r2SCAN+rVV10 predicts that VTl₃Se₂S₂ (Fmm2) has a volume per atom of 27.7 Å³ per atom.
As measured, PdZnF6 (R-3) has a volume of 12.10 Å³/atom (diffraction). DFT-HSE06 gives PdZnF₆ (R3̄) a volume per atom of 12.8 Å³ per atom.
As measured, MnSe2O5 (Pbcn) has a volume of 14.21 Å³/atom (diffraction). r2SCAN+U gives MnSe₂O₅ (Pbcn) a volume per atom of 14.4 Å³ per atom.
DFT-r2SCAN gives CaPtC₂N₂ (Imma) a volume per atom of 17.1 Å³ per atom.
r2SCAN+rVV10 predicts that Tl₄RbCl₅ (P4/m) has a volume per atom of 27.7 Å³ per atom.
DFT-PBE predicts that KSe (P6̄2m) has a volume per atom of 35.8 Å³ per atom.
In the lab, SnFeRu2 (Fm-3m) shows a volume of 14.91 Å³/atom (diffraction). DFT-PBE predicts that Heusler SnFeRu₂ has a volume per atom of 15.1 Å³ per atom.
DFT-PBE gives BaAs₃ (C2/m) a volume per atom of 28.3 Å³ per atom.
r2SCAN+rVV10 predicts that RbCsCl (R3m) has a volume per atom of 57.1 Å³ per atom.
Measurements on AlLiSiO4 (Pc) find a volume of 11.67 Å³/atom (diffraction). DFT-r2SCAN gives AlLiSiO₄ (Pna2₁) a volume per atom of 15.3 Å³ per atom.
In experiments on NbSe2 (P-6m2), the volume is 22.24 Å³/atom (diffraction). r2SCAN+rVV10 predicts that 1T-NbSe2 (P-3m1) has a volume per atom of 22.0 Å³ per atom.
DFT-r2SCAN predicts that WVSc₂C₄ (P6̄m2) has a volume per atom of 10.8 Å³ per atom.
DFT-r2SCAN gives CoNiTlSe₂ (I4̄m2) a volume per atom of 20.5 Å³ per atom.
DFT-r2SCAN predicts that Os₃V₂Ta₃ (C2) has a volume per atom of 15.4 Å³ per atom.
r2SCAN+rVV10 predicts that BaMgSb (P4/nmm) has a volume per atom of 32.2 Å³ per atom.
r2SCAN+rVV10 predicts that HgCdTe2 (Pbam) has a volume per atom of 33.8 Å³ per atom.